Calculated properties

We ran B3LYP on AsCu3 (Pm-3m) and found that its cell volume per atom is 25.2 Å3/atom. Measurements on AsCu3 (P-3c1) find a volume of 13.48 Å³/atom (diffraction). We ran HSE06 hybrid DFT on IIn2LiS3 (Cm) and found that its first-shell ⟨d⟩ at the S site is 2.478 angstrom.